Calculated properties

## At₂Cl (space group C2)
DFT (LDA) results
cell volume per atom: 37.1 Å³ per atom

## PbIr (space group Cmcm)
PET-MAD-S 1.6 (machine-learned potential) results
cell volume per atom: 21.1 Å³ per atom
measured: PbIr (P63/mmc): volume = 19.21 Å³/atom (diffraction)

## Ga₄AuAg₅Ca₂ (space group Immm)
PET-MAD-S 1.6 (machine-learned potential) results
cell volume per atom: 19.4 Å³ per atom

## MoW₂Ta (space group Immm)
HSEsol results
cell volume per atom: 15.9 Å³ per atom

## CPb₃ (space group P3m1)
HISS results
cell volume per atom: 26.1 Å³ per atom

## Ga₂NiRh₃ (space group Cmmm)
HISS results
cell volume per atom: 13.1 Å³ per atom

## MgZn3O4 (space group Amm2)
SevenNet-0 (machine-learned potential) results
cell volume per atom: 12.9 Å³ per atom

## PtIrWV (space group Pmmm)
PET-OMat-S (machine-learned potential) results
cell volume per atom: 14.7 Å³ per atom

## RhLaSiN (space group P4/nmm)
r2SCAN-L results
cell volume per atom: 16.5 Å³ per atom

## RuO2 (space group P42/mnm), -1.5% biaxial strain in the (110) plane
GFN1-xTB (tight binding) results
cell volume per atom: 10.4 Å³ per atom
measured: unstrained RuO2 (P42/mnm): volume = 10.46 Å³/atom (diffraction)

## ThCaBr₆ (space group C2/m)
r2SCAN+D3(BJ) results
cell volume per atom: 35.7 Å³ per atom

## CdO (space group Fm3̄m), -0.8% equibiaxial strain in (001)
DFT-PBEsol results
cell volume per atom: 12.9 Å³ per atom
measured: unstrained CdO (Fm-3m): volume = 12.95 Å³/atom (diffraction)

## ordered NiAl₁.₅In₀.₅ (space group Pn3̄m)
DFT-PBEsol results
cell volume per atom: 16.0 Å³ per atom

## Ga₃Co₂Fe (space group P4/mmm)
DFT-PBEsol results
cell volume per atom: 11.5 Å³ per atom

## D019 InTi₃
r2SCAN+SOC results
cell volume per atom: 18.0 Å³ per atom

## GeGa₂O₄ (space group Ama2), -1% equibiaxial strain in (010)
GFN1-xTB (tight binding) results
cell volume per atom: 15.4 Å³ per atom